O2 Si1 (space group Fddd, no. 70) by MACE-MPA-0 (machine-learned potential) -> average volume per atom 14.0 Å^3/atom [expt.: O2 Si1 (P3221): volume 12.55 Å³/atom (diffraction)]
MnSnTe3 (space group R3) by DFT-HSE06 -> highest spin moment of any atom 4.300 Bohr magnetons
O2 Sn1 Zn1 (space group P4mm, no. 99) by PBE+D3(BJ) -> a-axis lattice constant 3.888 Å, c-axis length 4.438 Å, ρ 5.349 g/cc, mean NN distance 2.075 Å
Ge1 Sb2 Se1 Te3, 2D slab, strained -0.5% along both in-plane axes by DFT-PBE -> computed minimum direct band gap 0.498 eV
InPO4 (space group Cmmm) by DFT-PBEsol -> average volume per atom 10.0 Å^3/atom [expt.: InPO4 (Cmcm): volume 11.75 Å³/atom (diffraction)]
Y3InGa3AlN8 (space group Pm), +1% uniaxial strain along [001] by DFT-PBE -> longest In–X distance (X = first-shell neighbor) 2.198 Å, average Poisson strain -0.377 %
Ge1 Hg2 Se4 (space group I-4, no. 82), biaxially strained by +0.5% in the (100) plane by DFT-PBEsol -> strain energy per atom 0.130 meV atom⁻¹, average in-plane stress (σ$_{xx}$ + σ$_{yy}$)/2 (tensile > 0) 0.195 GPa
Au1 Mn1 (space group Pm-3m, no. 221) by DFT-PBE (remark: not the ground state) -> average volume per atom 16.8 Å^3/atom
Nb1 O3 Rb1 (space group Pm-3m, no. 221) by PBE0@PBE -> computed minimum direct band gap 4.451 eV
Cl8 Sc1 V1 (space group P2, no. 3) by SevenNet-l3i5+D3(BJ) (machine-learned potential) -> lowest zone-centre optic mode frequency (negative when imaginary) 42.46 cm⁻¹
Hf1 Nb2 (space group Fd-3m, no. 227) by SevenNet-l3i5 (machine-learned potential) -> lowest zone-centre optic mode frequency (negative when imaginary) 69.17 cm⁻¹
GaAl4PAs4 (space group R3m) by PET-OMat-S+D3(BJ) (machine-learned potential) -> bulk modulus B$_0$ 74 GPa
4H-Ge (space group P6$_3$/mmc, no. 194), (0001) in-plane biaxial strain of +2%, no out-of-plane cell relaxation by DFT-PBEsol -> lowest zone-centre optic mode frequency (negative when imaginary) 46.44 cm⁻¹
Co1 Ni3 Si2 (space group P2$_1$/m, no. 11), biaxially strained by +1.2% in the (001) plane by DFT-PBEsol -> longest Si–X distance (X = first-shell neighbor) 2.775 Å, strain component in the direction normal to (001) -1.051 %
O8 Si2 Sn1 Zr1 (space group Immm, no. 71), biaxially strained by -1.5% in the (001) plane by rigid-ion Morse (force field) -> strain energy per atom 11.09 meV atom⁻¹, average in-plane stress (σ$_{xx}$ + σ$_{yy}$)/2 (tensile > 0) -11.86 GPa
Fe1 Ge2 K2 O6 (space group C222$_1$, no. 20) by PBE+U -> a-axis lattice constant 6.637 Å, unit cell dimension b 10.27 Å, c-axis length 10.85 Å
AsVS2Se2 (space group P3m1) by r2SCAN+rVV10 -> net magnetization 0.16 μB/atom
C2 Co3 Mg2 Ni3 (space group P4mm, no. 99) by DFT-PBEsol (remark: doubtful: it includes the strain energy of another functional's geometry) -> energy relative to the ordered P-4m2 structure -6.912 meV atom⁻¹
Al1 As1 Er1 Mn2 (space group I4mm, no. 107) by SevenNet-0 (machine-learned potential) -> elastic modulus C$_{44}$ 31.50 GPa, Voigt-Reuss-Hill Poisson ratio ν$_{VRH}$ 0.354
LuGaAl2O6 (space group R3) by DFT-r2SCAN -> enthalpy of formation -3.05 eV atom⁻¹
Ca2 O8 Te1 W1 (space group I-4, no. 82) by LAK -> electron effective mass 1.12 m₀
ordered AlP$_{0.5}$As$_{0.5}$ (space group P3m1, no. 156), biaxially strained by +1.2% in the (0001) plane by r2SCAN+D3(BJ) -> strain energy per atom 3.678 meV atom⁻¹, average in-plane stress (σ$_{xx}$ + σ$_{yy}$)/2 (tensile > 0) 2.247 GPa
As1 In3 P2 (space group Cm, no. 8), (001) in-plane biaxial strain of -3%, no out-of-plane cell relaxation by HSE06@PBE -> computed minimum direct band gap 1.188 eV
Bi1 Ge1 Sb1 Te4 (space group C2/m, no. 12), biaxially strained by +2% in the (001) plane by DFT-PBEsol (remark: doubtful: the average over energy may be far from the value at the Fermi level itself, and can even change the other way) -> near-Fermi-level density of states (DOS, window half-width ≈ 0.4 eV) 0.445 states/eV per atom